DFT results

compound & symmetry & system & functional & remark & net magnetic moment μ [Bohr magnetons per atom] & measured \\
\hline
hexagonal LaFe$_3$Sn$_2$ & P6/mmm, No. 191 & biaxial ε$_∥$ = +1.6%, (0001) plane & r²SCAN & - & 1.17 & - \\
hexagonal Mn$_2$P & P$\bar{6}$2m, No. 189 & in the ferromagnetic phase & r²SCAN & - & 1.70 & - \\
Bi2RuAlO6 & R3 & on the lattice of Bi2RuScO6 & PBEsol & - & 0.10 & - \\
L12 Fe$_3$Ge & - & - & LDA (VWN) & - & 1.54 & saturation moment per atom = 1.65 μB (cubic) \\
orthorhombic Ba$_2$SrMn$_5$ & Ama2, No. 40 & - & PBE & - & 0.00 & - \\
cubic NiFe & Pm$\bar{3}$m, No. 221 & - & vdW-DF-cx & - & 1.69 & Fe0.5Ni0.5 (alloy, Fm-3m): saturation moment per atom = 1.56 μB (single crystal, 300 K, disordered, volume magnetization) \\
Gd2BiO2 & I4/mmm & - & PBE & - & 2.79 & - \\
TlCoW2O8 & P1 & - & PBE+U & - & 0.33 & - \\
LiFeS2O8 & C2/m & - & PBE & - & 0.42 & - \\
monoclinic Ag$_2$NiV$_2$F$_{14}$ & C2/m, No. 12 & - & r²SCAN & - & 0.21 & - \\
infinite-layer CaFeO$_2$ & P4/mmm, No. 123 & same cell size and shape as CaCuO$_2$ & PBE & - & 0.78 & - \\
hexagonal Mn$_2$CoAuGe$_2$ & P$\bar{6}$m2, No. 187 & - & PBEsol & not the ground state & 1.06 & - \\
tetragonal Mn$_4$Co$_4$CN & P4/mmm, No. 123 & - & PBEsol & - & 1.38 & - \\
MnCuAlSn & P4mm & +3.6% biaxial strain in the (001) plane & PBE & - & 0.00 & - \\
monoclinic CuCr$_2$S$_4$ & C2/m, No. 12 & - & LDA & not the ground state & 0.30 & CuCr2S4 (spinel, Fd-3m): saturation moment per atom = 0.71 μB (approximate value) \\
trigonal V$_3$Co$_2$NiSi$_3$ & P3m1, No. 156 & - & r²SCAN & doubtful: the run may have ended in a false, metastable or unconverged electronic or spin state & 0.11 & - \\
tetragonal BaMnSb$_2$ & I4/mmm, No. 139 & at 1 gigapascals & PBEsol & - & 0.00 & - \\
VPtSe4 & C2/m & -0.8% biaxial strain in the (100) plane & PBE+D3(BJ) & - & 0.20 & - \\
rhombohedral La$_2$RuAlO$_6$ & R$\bar{3}$, No. 148 & under uniaxial strain of -1% in the [0001] direction & PBE & - & 0.10 & - \\
Mn3SnN & R-3m & +1.5% biaxial strain in the (0001) plane & LAK & - & 0.00 & unstrained Mn3SnN (perovskite, Pm-3m): saturation moment per atom = 0.396 μB (ferromagnetic, per Mn atom) \\
tetragonal Sr3FeMoO7 & I4mm & - & PBE+U & - & 0.00 & - \\
FeMnCuNi & Pmmm & on the lattice of FeMnPdNi & PW91 & - & 1.78 & - \\
Re3Co3Pt2 & P-6m2 & - & revPBE & - & 0.38 & - \\
spinel V$_3$O$_4$ & - & - & PBE & not the ground state & 0.30 & - \\
trigonal Mo$_2$ZrVSe$_8$ & P$\bar{3}$m1, No. 164 & - & HSEsol & - & 0.09 & - \\
tetragonal MnFe$_5$Ni$_6$ & P4/mmm, No. 123 & biaxial ε$_∥$ = -1%, (001) plane & PBE & - & 1.47 & - \\
hexagonal VReTe$_4$ & P$\bar{6}$m2, No. 187 & at 0.5 gigapascals & rVV10 & - & 0.17 & - \\
orthorhombic Ti$_2$TaVS$_8$ & Cmm2, No. 35 & - & PBE+U & - & 0.16 & - \\
cubic Fe$_3$Al & Fm$\bar{3}$m, No. 225 & at 5 gigapascals & r²SCAN & - & 1.79 & Fe3Al (Fm-3m) at ambient pressure: saturation moment per atom = 1.3 μB \\
MnCu$_2$Al Heusler alloy & - & - & LDA & - & 0.81 & saturation moment per atom = 0.95 μB (moment per Mn) \\
hexagonal TaFe$_6$Si$_6$ & P6/mmm, No. 191 & - & r²SCAN & not the ground state & 0.99 & - \\
orthorhombic MnCo$_3$Pt$_2$Pd$_2$ & Pmmm, No. 47 & - & AM05 & - & 1.08 & - \\